Crystal & Space group & Functional & Result & experimental value \\
\hline
TiNb4Te2Se6 & P63/mmc & GGA-PBEsol & density 7.09 g cm⁻³; electronic DOS g(E$_F$) 0.28 per eV per atom & - \\
zircon gadolinium vanadate & - & r²SCAN & incompressibility 134 GPa & bulk modulus 114.6 GPa (powder, ultrasonic measurements) \\